Computed values

| compound | symmetry | system | functional | result | experimental value |
|---|---|---|---|---|---|
| Heusler AlCo2Zr | - | - | DFT (PBEsol) | a 5.996 Å; ρ 7.276 g/cm³; average distance from each atom to its closest neighbor 2.596 Å | a = 6.081 Å (L2_1 (Heusler)) |
| PdTiGe | P-62m, no. 189 | under uniaxial strain of -1% in the [1-100] direction | DFT (r2SCAN) | a 6.547 Å; lattice constant c 3.736 Å; ρ 8.104 g/cm³; average distance from each atom to its closest neighbor 2.553 Å; shortest bond length from Ge to its first coordination sphere 2.465 Å; longest Ge–X distance (X = first-shell neighbor) 2.728 Å | unstrained PdTiGe (P-62m): a = 6.603, c = 3.7 Å (293 K, diffraction) |
| SnB2VO6 | R-3, no. 148 | - | hybrid DFT (HSE06) | a 4.867 Å; lattice constant c 16.01 Å; ρ 4.357 g/cm³; average distance from each atom to its closest neighbor 1.544 Å; shortest bond length from V to its first coordination sphere 1.924 Å; longest V–X distance (X = first-shell neighbor) 1.924 Å | - |
| LiGeBiTe3 | P3m1, no. 156 | - | hybrid DFT (HSE06) | a 4.304 Å; lattice constant c 10.73 Å; ρ 6.476 g/cm³; average distance from each atom to its closest neighbor 2.979 Å | - |
| Al4Cu5 | I4/mmm, no. 139 | - | DFT (r2SCAN) | a 7.864 Å; lattice constant c 3.747 Å; ρ 6.101 g/cm³; average distance from each atom to its closest neighbor 2.540 Å | - |
| ZrNbO4 | R-3m | -1% uniaxial strain along [0001] | DFT (r2SCAN) | a 3.580 Å; lattice constant c 17.22 Å; ρ 6.468 g/cm³; average distance from each atom to its closest neighbor 2.155 Å; shortest bond length from O to its first coordination sphere 2.132 Å; longest O–X distance (X = first-shell neighbor) 2.538 Å | - |
| Cd4HgO5 | C2/m | +2.4% biaxial strain in the (001) plane | DFT (r2SCAN) | a 11.43 Å; lattice parameter b 3.443 Å; lattice constant c 8.173 Å; ρ 8.828 g/cm³; average distance from each atom to its closest neighbor 2.321 Å; shortest bond length from Hg to its first coordination sphere 2.337 Å | - |
| ordered NbW0.5Mo2.5 | Imm2, no. 44 | - | DFT (r2SCAN) | a 3.185 Å; lattice parameter b 4.500 Å; lattice constant c 18.07 Å; ρ 10.89 g/cm³; average distance from each atom to its closest neighbor 2.733 Å | - |